## argutite (germanium(IV) oxide), -2% (001) biaxial strain
revTPSS results
volume: 9 Å³/atom
observed: unstrained GeO2 (P42/mnm): volume 9.21 Å³/atom (diffraction)

## WMoO4 (P-421m)
PBE results
volume: 11 Å³/atom